compound  symmetry  system  expt.  functional  remark  result
Ag2CuSn(010) slab  Pm, #6  slab thickness = 16.0 Å  -  GGA-PBEsol  -  surface energy 0.83 J/m2
YScGaN3  P3m1, #156  N_i⁰, 24 atoms per supercell  -  GGA-PBE  doubtful  net spin moment of the cell 0.370 μB; largest spin moment on one atom 0.067 μB
beta1-Cu3Al  Fm-3m  (110) surface, 8.3 Å film  -  GGA-PBE  -  surface energy 1.35 J/m2
CsCl-type LaZn  Pm-3m  (110) surface, 10.6 Å film  -  GGA-PBE  -  work function 2.90 eV
ordered PtGe0.5Si0.5(100) slab  Pmn2_1, #31  slab thickness = 5.5 Å  -  GGA-PBEsol  doubtful: it includes the strain energy of another functional's geometry  surface energy 1.58 J/m2
SrHfSb6  P4/mmm  -  -  DFT-LDA  -  formation energy -0.26 eV/atom
Ge2Sb2SeS4  Cm, #8  -  -  GGA-PBE  doubtful: it includes the strain energy of another functional's geometry  energy of mixing from Ge2Sb2Se5 and Ge2Sb2S5 in the Cm structure 7.871 meV/atom
Sn2Si3CGe4  Imm2  Bi substituting for Ge (site 1 of 4), 25% Bi  -  r²SCAN  -  lattice constant a 4.038 Å; lattice constant b 3.979 Å; lattice constant c 28.78 Å; mean distance from the doped site to its 4 nearest neighbours 2.691 Å; change in volume per atom 8.299 %
MgCdSnSiO6  R3, #146  Cd_Sn⁰, 70 atoms per supercell  -  r²SCAN  -  net spin moment of the cell 2 μB; largest spin moment on one atom 0.246 μB
stishovite (SiO2)  P42/mnm  neutral O interstitial, 24-atom cell  undoped SiO2 (P42/mnm): optical gap = 8.75 eV (single crystal, 290 K, optical absorption threshold)  HSE06@PBE  -  theoretical widest gap near the Fermi level 7.576 eV; theoretical gap between filled and empty levels 7.576 eV
willemite-II Si3N4  I-43d  neutral N interstitial, 56-atom cell, N-rich  -  r²SCAN  doubtful: it includes the strain energy of another functional's geometry  formation energy 4.95 eV
ordered Ba0.5Sr0.5O(110) slab  P4/mmm, #123  slab thickness = 8.0 Å  -  GGA-PBEsol  -  theoretical smallest direct gap 1.922 eV
orthorhombic lithium gallium selenide  -  Br_Se (site 1 of 2), sublattice concentration 1/16  -  PBEsol+D3(BJ)  doubtful: it includes the strain energy of another functional's geometry  substitution energy 0.62 eV
ordered Al0.5Ga0.5Te  -  Pb_Ga in a sheet, x_Pb = 20%  -  HSE06@PBE  -  theoretical widest gap near the Fermi level 0.713 eV; theoretical gap between filled and empty levels 0.600 eV; net spin moment of the cell 1 μB; largest spin moment on one atom 0.082 μB
PtPdSi  F-43m, #216  Pd_Pt⁰, 24-atom simulation cell, with respect to the elemental phases  -  PET-OMAD-S (machine-learned potential)  -  formation energy 0.13 eV
In2Al2S3Se  Pm, #6  -  -  GGA-PBEsol  -  theoretical band gap 1.34 eV